Calculated properties

Calculations on Li3Sb (P4/mmm) with r2SCAN meta-GGA yield a mean atomic volume of 19 Å^3/atom. As measured, Li3Sb (Fm-3m) has a volume of 17.64 Å³/atom (diffraction).
Calculations on trigonal Cr5Te8 (P-3m1, #164) (at p = 2 GPa) with r²SCAN+rVV10 yield a total magnetic moment per atom of 1.1 μB per atom. When CrTe1.6 (alloy, C2/m) at ambient pressure is measured, the saturation moment per atom is 0.9231 μB (saturation magnetization).